DFT results

| compound | space group | system | method | result | experiment |
|---|---|---|---|---|---|
| HfTi₂MoN₄ | P3m1 | - | r2SCAN meta-GGA | lattice constant a 2.957 Å; lattice constant c 10.71 Å; density 8.729 g/cm³; mean distance to the nearest neighbour 2.141 Å | - |
| β-gallium monosulfide | - | +0.75% uniaxial strain along [0001] | r²SCAN+D3(BJ) | lattice constant a 3.576 Å; lattice constant c 15.60 Å; density 3.913 g/cm³; mean distance to the nearest neighbour 2.326 Å; shortest distance from Ga to its first shell of neighbours 2.326 Å; longest distance from Ga to its first shell of neighbours 2.438 Å | unstrained GaS (2H hexagonal (beta), P63/mmc): a = 3.587, c = 15.504 Å (X-ray diffraction); unstrained GaS (hexagonal (lamellar), P63/mmc): density = 3.86 g/cm³ |
| Au | Fm-3m | +1.5% uniaxial strain along [111] | r2SCAN meta-GGA | lattice constant a 4.126 Å; density 18.63 g/cm³; mean distance to the nearest neighbour 2.897 Å; shortest distance from Au to its first shell of neighbours 2.897 Å; longest distance from Au to its first shell of neighbours 2.938 Å | unstrained Au (fc cubic, Fm-3m): density = 19.3 g/cm³ (293 K); unstrained Au (fcc, Fm-3m): a = 4.079 Å (298 K, X-ray diffraction) |
| SrCaO₂ | I4₁/amd | - | r2SCAN meta-GGA | lattice constant a 5.000 Å; lattice constant c 9.926 Å; density 4.274 g/cm³; mean distance to the nearest neighbour 2.412 Å; shortest distance from Sr to its first shell of neighbours 2.502 Å; longest distance from Sr to its first shell of neighbours 2.581 Å | - |
| SrIrGe₃ | Fmm2 | - | r2SCAN meta-GGA | lattice constant a 6.323 Å; lattice constant b 6.335 Å; lattice constant c 10.11 Å; density 8.164 g/cm³; mean distance to the nearest neighbour 2.608 Å; mean distance from Ir to its 5 nearest neighbours 2.459 Å | - |
| Ru₂AlSi | Fm3̄m | - | r2SCAN meta-GGA | lattice constant a 5.869 Å; density 8.451 g/cm³; mean distance to the nearest neighbour 2.541 Å | - |
| Cs₂AuCl | P4/mmm | - | HSE06 hybrid DFT | lattice constant a 4.251 Å; lattice constant c 8.672 Å; density 5.280 g/cm³; mean distance to the nearest neighbour 3.673 Å | - |
| Na₂GeBr₂Cl₂ | Cmmm | +1% uniaxial strain along [010] | r2SCAN meta-GGA | lattice constant a 7.899 Å; lattice constant b 12.01 Å; lattice constant c 3.978 Å; density 3.074 g/cm³; mean distance to the nearest neighbour 2.768 Å; shortest distance from Br to its first shell of neighbours 2.815 Å | - |
| Hg2Te2Se3S | Cm | +1.5% biaxial strain in the (001) plane | r²SCAN+D3(BJ) | lattice constant a 14.49 Å; lattice constant b 4.005 Å; lattice constant c 7.749 Å; density 6.989 g/cm³; mean distance to the nearest neighbour 2.557 Å; shortest distance from Se to its first shell of neighbours 2.516 Å | - |
| Ti₃GeN₂ | P6₃/mmc | - | r2SCAN meta-GGA | lattice constant a 2.999 Å; lattice constant c 17.88 Å; density 5.827 g/cm³; mean distance to the nearest neighbour 2.197 Å | - |
| V2Ni | C2/m | - | r2SCAN meta-GGA | lattice constant a 3.832 Å; lattice constant b 3.243 Å; lattice constant c 6.165 Å; density 7.327 g/cm³; mean distance to the nearest neighbour 2.491 Å; mean distance from Ni to its 12 nearest neighbours 2.564 Å | - |
| K₂Li₂SeTe | P4mm | -2.4% uniaxial strain along [110] | r2SCAN meta-GGA | lattice constant a 4.612 Å; lattice constant c 7.576 Å; density 3.078 g/cm³; mean distance to the nearest neighbour 2.940 Å; shortest distance from Te to its first shell of neighbours 2.804 Å; longest distance from Te to its first shell of neighbours 2.804 Å | - |
| BaMnGe | P4/nmm | - | r2SCAN meta-GGA | lattice constant a 4.373 Å; mean distance to the nearest neighbour 2.881 Å; shortest distance from Ba to its first shell of neighbours 3.436 Å; longest distance from Ba to its first shell of neighbours 3.640 Å | a = 4.521, c = 7.906 Å (diffraction) |
| RbCrTe2 | R3m | - | HSE06 hybrid DFT | lattice constant a 4.166 Å; lattice constant c 24.87 Å; density 5.233 g/cm³; mean distance to the nearest neighbour 3.001 Å; mean distance from Te to its 3 nearest neighbours 2.798 Å | - |
| Ga5P3Sb2 | R3m | - | r2SCAN meta-GGA | lattice constant a 4.051 Å; lattice constant c 49.69 Å; density 4.833 g/cm³; mean distance to the nearest neighbour 2.428 Å | - |
| Sc₂NiAs | Amm2 | - | r2SCAN meta-GGA | lattice constant a 3.836 Å; lattice constant b 3.705 Å; lattice constant c 9.938 Å; density 5.256 g/cm³; mean distance to the nearest neighbour 2.596 Å; shortest distance from Sc to its first shell of neighbours 2.688 Å | - |
| InGa₃P₃Sb | Pm | - | r2SCAN meta-GGA | lattice constant a 7.031 Å; lattice constant b 4.059 Å; lattice constant c 7.049 Å; density 4.721 g/cm³; mean distance to the nearest neighbour 2.424 Å; β of the conventional cell 109.7 ° | - |
| Ta₄Au | Fmmm | - | r2SCAN meta-GGA | lattice constant a 3.432 Å; lattice constant b 4.557 Å; lattice constant c 22.78 Å; density 17.17 g/cm³; mean distance to the nearest neighbour 2.836 Å; shortest distance from Ta to its first shell of neighbours 2.832 Å | - |
| titanium monoaluminide (TiAl) | P4/mmm | - | r2SCAN meta-GGA | lattice constant a 2.814 Å; lattice constant c 12.58 Å; density 3.743 g/cm³; mean distance to the nearest neighbour 2.814 Å | TiAl (γ, tetragonal, P4/mmm): density = 3.84 g/cm³ |
| monoclinic silicon monoarsenide | - | at 3 GPa | r²SCAN+D3(BJ) | lattice constant a 15.26 Å; lattice constant b 3.642 Å; lattice constant c 9.229 Å; density 4.114 g/cm³; mean distance to the nearest neighbour 2.334 Å; shortest distance from As to its first shell of neighbours 2.352 Å | SiAs (C2/m): b = 3.668, c = 9.529 Å (X-ray diffraction, on the paper's own axes); SiAs (C2/m) at ambient pressure: density = 3.76 g/cm³ |
| SrIr2In2 | I4/mmm | - | DFT (PBEsol) | lattice constant a 4.474 Å; lattice constant c 11.02 Å; density 10.57 g/cm³; mean distance to the nearest neighbour 2.731 Å | - |
| KMg₄Sb₃ | R3̄m | - | HSE06 hybrid DFT | lattice constant a 4.727 Å; lattice constant c 37.90 Å; density 3.406 g/cm³; mean distance to the nearest neighbour 2.900 Å; shortest distance from Mg to its first shell of neighbours 2.744 Å; longest distance from Mg to its first shell of neighbours 2.974 Å | - |
| InGa₃N₄ | Pmm2 | - | r2SCAN meta-GGA | lattice constant a 3.256 Å; lattice constant b 6.553 Å; lattice constant c 4.622 Å; density 6.398 g/cm³; mean distance to the nearest neighbour 1.972 Å | - |
| MgSc2SnO6 | R3 | - | r2SCAN meta-GGA | lattice constant a 5.294 Å; lattice constant c 14.20 Å; density 4.753 g/cm³; mean distance to the nearest neighbour 2.048 Å | - |